Mn5NiSnGe (space group Amm2) by PBE -> magnetization M 1.11 μB/atom
tetragonal RhNiAl₂ (space group No. 123), -3.6% biaxial strain in the (001) plane, other dimensions held by PBEsol (remark: without LO-TO splitting) -> ω_max(Γ) 437 cm⁻¹
InN by r2SCAN (remark: doubtful: the gap is so narrow that the bands may be crossed or inverted) -> calculated electronic band gap 0.08 eV [expt.: band gap = 0.7 eV (photoluminescence)]
tetragonal HfWN₂ (space group No. 123) by PW91 (remark: doubtful: it includes the strain energy of another functional's geometry) -> formation energy per atom -0.94 eV/atom
trigonal Zr₂CN (space group No. 164) by PBE -> average volume per atom 12.6 Å3/atom
orthorhombic Zn₂SnO₄ (space group No. 55) by PBEsol -> calculated Eg (direct) 1.290 eV
fluorite-type Al₂Cu (space group No. 225), at 20 GPa by PBE -> average volume per atom 14.0 Å3/atom [expt.: Al2Cu (I4/mcm) at ambient pressure: volume = 14.96 Å³/atom (diffraction)]
pyrargyrite Ag₃SbS₃ by PBEsol -> formation energy per atom -0.13 eV/atom [expt.: formation enthalpy = -141 kJ/mol (298 K, EMF)]
GaAl2As3 (space group I-4m2) by PBEsol -> density 4.218 g/cc, mean nearest-neighbor separation 2.458 Å, lattice constant a 4.017 Å, c lattice constant 17.01 Å, average of the 4 shortest interatomic distances from the As site 2.458 Å
trigonal Al₃NPSb (space group No. 156), +1.5% uniaxial strain along [11-20] by PBEsol -> average Poisson strain -0.428 %
monoclinic ZrPtS₄ (space group No. 10), -0.8% biaxial strain in the (100) plane by PBEsol -> calculated electronic band gap 0.51 eV
tetragonal CuGeO₂ (space group No. 129) by r2SCAN (remark: doubtful: it includes the strain energy of another functional's geometry) -> formation energy per atom -0.73 eV/atom
Ba2FeNbO6 (space group P4/mmm) by r2SCAN (remark: not the ground state) -> density of states N(E) averaged over approximately EF ± 0.2 eV 0.133 states/eV per atom, spin polarization near the Fermi level -47.34 %, largest local spin magnetic moment μ_spin 3.998 μ_B
trigonal Y₃Al₂GaO₉ (space group No. 164) by MACE-MPA-0 (machine-learned potential) -> average volume per atom 10.6 Å3/atom
trigonal MgZn₃S₂Se₂ (space group No. 156) by vdW-DF2 -> formation energy per atom -1.13 eV/atom
AgInSe2 (space group R-3m) by PBEsol -> average volume per atom 21.7 Å3/atom [expt.: AgInSe2 (I-42d): volume = 27.00 Å³/atom (diffraction)]
Zn2Hg2Se3Te (space group Pm), +2.4% uniaxial strain along [100] by Stillinger-Weber (force field) -> energy relative to the unstrained structure 3.387 meV per atom, uniaxial stress (+ tensile, − compressive) 1.725 GPa
orthorhombic ordered Sc₀.₇₅Ga₀.₂₅N (space group No. 47) by optB88-vdW (remark: doubtful: it includes the strain energy of another functional's geometry) -> formation energy per atom -1.87 eV/atom
orthorhombic HfTaTi₂O₈ (space group No. 65) by HSE03 -> largest local spin magnetic moment μ_spin 0.451 μ_B
cubic ZrZn₂ (space group No. 227), on the lattice of ZrFe2 by WC -> density of states N(E) averaged over approximately EF ± 0.2 eV 1.122 states/eV per atom
trigonal Y₂SbTe₂S (space group No. 164) by PBE -> density of states N(E) averaged over approximately EF ± 0.2 eV 0.539 states/eV per atom
MoPt (space group Pmma) by PBEsol -> average volume per atom 14.9 Å3/atom
ScIn2AlO6 (space group Cm), -2% biaxial strain in the (010) plane by LDA -> maximum first-shell Sc–neighbour separation r_max 2.166 Å, strain perpendicular to the (010) plane 1.521 %
orthorhombic PbPd₃S₄ (space group No. 47) by PBEsol -> average volume per atom 21.2 Å3/atom
WMoSTe3 (space group Pmc21) by rev-vdW-DF2 -> electron effective mass 0.55 m₀
cubic SrZrO₃ (space group No. 221), at 5 GPa by PBE -> calculated electronic band gap 3.40 eV
rhombohedral YCrO₃ (space group No. 167), -1% biaxial strain in the (0001) plane by PET-OMat-S (machine-learned potential) -> average volume per atom 11.4 Å3/atom
cubic Mn₃Si (space group No. 221) by LAK (remark: doubtful) -> formation energy per atom -0.04 eV/atom [expt.: Mn3Si (Fm-3m): formation enthalpy = -137 kJ/mol, or -0.356 eV/atom (298 K)]
Co2FeAl (space group Cmmm) by PBE+D2 (remark: doubtful) -> density of states N(E) averaged over approximately EF ± 0.2 eV 0.312 states/eV per atom, spin polarization near the Fermi level 33.33 %
cubic RbHgF₃ (space group No. 221), +3% biaxial strain in the (001) plane, other dimensions held by r2SCAN -> calculated electronic band gap 0.96 eV
cubic Ni₃Al (space group No. 225), at 6 GPa by PBEsol -> density of states N(E) averaged over approximately EF ± 0.2 eV 0.679 states/eV per atom, average vF 3.200 10⁵ m/s
monoclinic ReTcB₄ (space group No. 12), +0.75% biaxial strain in the (001) plane by MACE-MPA-0 (machine-learned potential) -> energy relative to the unstrained structure 2.087 meV per atom, mean biaxial stress (tension positive) 4.848 GPa